DFT-PBE gives Rb2TaCl6 in Fm-3m, cubic a density of 3.419 g/cm³, a mean distance to the nearest neighbour of 2.694 Å, a lattice constant a of 10.31 Å and a mean distance from the Ta site to its 6 nearest neighbours of 2.420 Å. Measurements on it find a = 10.069 Å (cubic K2PtCl6-type, 300 K, powder XRD). DFT-PBE gives La3YO6 in R-3 a volume of 18 Å³/atom. DFT-PBEsol gives A15 V3Sn a density of states within about 0.2 eV of the Fermi level of 1.620 states/eV per atom. PET-MAD-S 1.6 (machine-learned potential) gives Li2Ca4ZnCd in R-3m, rhombohedral an elastic constant C44 of 14.12 GPa. AM05 gives CoFe2 in Fmmm, orthorhombic a magnetic moment of 2.2 μB/atom. PET-OMat-S (machine-learned potential) gives YNbFe4 in F-43m, cubic a bulk modulus of 117 GPa. DFT (LDA) gives spinel ZnGa2O4 in Fd-3m a formation energy of -2.1 eV/atom. DFT-PBEsol gives Ti4VCN4 in Immm (-0.8% biaxial strain in the (001) plane) a density of states within about 0.2 eV of the Fermi level of 0.436 states/eV per atom, an energy relative to the unstrained cell of 2.464 meV/atom and a mean in-plane stress, positive in tension of -5.280 GPa. PET-OMat-S (machine-learned potential) gives Ti2Ni2AlSb in R3m, rhombohedral (+1.6% biaxial strain in (0001), no Poisson relaxation) an energy relative to the unstrained cell of 7.073 meV/atom and a mean in-plane stress, positive in tension of 4.211 GPa. DFT (LDA) gives TiHfCN in I-4m2, tetragonal a computed band gap of 0.0 eV. PET-MAD-S 1.6 (machine-learned potential) predicts that K2Ag2SeTe in P4mm has an elastic constant C44 of 11.85 GPa, a Poisson's ratio (Hill average) of 0.291, a longitudinal speed of sound in a polycrystal of 3.093 km/s, a transverse speed of sound in a polycrystal of 1.679 km/s and an elastic Debye temperature of 183.1 K. rSCAN gives a 2D slab of FeBr2 a magnetic moment of 1.3 μB/atom. HSE06@PBE predicts that Cs2YAgCl6 in Fm-3m, cubic has a computed smallest direct gap of 5.949 eV. DFT-PBEsol predicts that a 2D slab of VZrS2Se2 has a mean distance to the nearest neighbour of 2.444 Å, a height between the outermost atoms of 3.114 Å, a lattice constant a of 3.466 Å, a lattice constant b of 6.011 Å and a mean distance from the Zr site to its 6 nearest neighbours of 2.583 Å. vdW-DF-cx gives HfZr3N4 in C2/m, monoclinic (remark: doubtful: it includes the strain energy of another functional's geometry) a formation energy of -2.2 eV/atom. PET-OMAD-S (machine-learned potential) gives Cs2Ni3P2I2 in Fmm2, orthorhombic (-1% isotropic strain within the (100) plane) a volume of 28 Å³/atom.